DFT results

Task: estimate the DFT (r2SCAN) result for ordered Sn0.2Si0.8C (space group P3m1).
Answer: calculated maximum gap around the Fermi energy 1.243 eV and calculated highest occupied to lowest unoccupied eigenvalue gap 1.243 eV

Q: What does hybrid DFT (HSE06) give for the point defect Te(S) (next to 2 Sn and 1 Ti) in Sn3TiS8 (space group R-3m) (site fraction 1/16)?
A: The calculated maximum gap around the Fermi energy is 0.805 eV and the calculated highest occupied to lowest unoccupied eigenvalue gap is 0.805 eV.

Task: estimate the hybrid DFT (HSE06) result for t-elemental selenium.
Answer: calculated maximum gap around the Fermi energy 1.152 eV and calculated highest occupied to lowest unoccupied eigenvalue gap 1.152 eV
In the lab, it shows a band gap of 1.85 eV.

Q: What does DFT-PBEsol give for the point defect Co(Al) (site 2 of 2) in Al2GaScO6 (space group R3) (site fraction 1/8)?
A: The calculated maximum gap around the Fermi energy is 1.610 eV and the calculated highest occupied to lowest unoccupied eigenvalue gap is 1.564 eV.

Q: What does HSE06@PBE give for a neutral O interstitial in Mg2ZnSTe2 (space group P3m1) (24-atom cell) (remark: doubtful: a reported test of magnetic order or of stability may not show what is said of it)?
A: The calculated maximum gap around the Fermi energy is 2.087 eV and the calculated highest occupied to lowest unoccupied eigenvalue gap is 2.087 eV.

Q: What does PBEsol0 give for FeBi2ScO6 (space group R3) (remark: not the ground state)?
A: The calculated maximum gap around the Fermi energy is 4.208 eV, the calculated highest occupied to lowest unoccupied eigenvalue gap is 4.208 eV and the highest spin magnetic moment among all atomic sites is 3.976 μB.

Q: What does r2SCAN+D3(BJ) give for the point defect Bi(Te) in ordered GaTe0.5Se0.5 (space group R3m) (ε_biaxial = -1.2%, strain plane (0001) in the ordered-cell basis, Bi doping level 25%)?
A: The calculated maximum gap around the Fermi energy is 0.549 eV and the calculated highest occupied to lowest unoccupied eigenvalue gap is 0.000 eV.
When GaTe0.5Se0.5 (alloy, monoclinic, C2/m) is measured, the band gap is 1.8 eV (nanostructure, photoluminescence).

Task: estimate the hybrid DFT (HSE06) result for Br substituting for Se (site 1 of 4) in a sheet of Sb3GaSe4Te2 (1 in 8) (remark: doubtful: the cell may not be fully relaxed).
Answer: calculated maximum gap around the Fermi energy 0.555 eV

Task: estimate the DFT-PBE result for B3Al3P5As (space group Pmm2).
Answer: calculated maximum gap around the Fermi energy 0.658 eV and calculated highest occupied to lowest unoccupied eigenvalue gap 0.658 eV

Task: estimate the PBEsol+D3(BJ) result for Ga4TeSe2S (space group P3m1).
Answer: calculated maximum gap around the Fermi energy 0.511 eV and calculated highest occupied to lowest unoccupied eigenvalue gap 0.511 eV

Q: What does DFT-PBEsol give for the neutral point defect V(Bi) in sodium hexafluorobismuthate (NaBiF6) (space group Fm-3m) (supercell of 32 atoms)?
A: The calculated maximum gap around the Fermi energy is 0.906 eV and the calculated highest occupied to lowest unoccupied eigenvalue gap is 0.024 eV.

Q: What does PBE+D3(BJ) give for the neutral point defect V(Mg) (site 1 of 2) in ordered MgGe0.5Si0.5N2 (space group P2_1) (supercell of 32 atoms)?
A: The calculated maximum gap around the Fermi energy is 2.980 eV and the calculated highest occupied to lowest unoccupied eigenvalue gap is 0.000 eV.

Task: estimate the PBE0 result for Ga6AsSb5 (space group Pmm2).
Answer: calculated maximum gap around the Fermi energy 1.340 eV and calculated highest occupied to lowest unoccupied eigenvalue gap 1.340 eV

Q: What does hybrid DFT (HSE06) give for wurtzite aluminum monophosphide?
A: The calculated maximum gap around the Fermi energy is 2.750 eV and the calculated highest occupied to lowest unoccupied eigenvalue gap is 2.750 eV.
As measured, AlP (F-43m) has a band gap of 2.5 eV (4 K, excitonic edge of the indirect gap).

Q: What does WC give for the point defect Cl(Se) (next to 1 Pt and 2 Zr) in a sheet of PtZrS2Se2 (25% Cl doping)?
A: The calculated maximum gap around the Fermi energy is 0.296 eV and the calculated highest occupied to lowest unoccupied eigenvalue gap is 0.000 eV.

Task: estimate the DFT (r2SCAN) result for Be4TeO7 (space group F-43m).
Answer: calculated maximum gap around the Fermi energy 2.444 eV and calculated highest occupied to lowest unoccupied eigenvalue gap 1.906 eV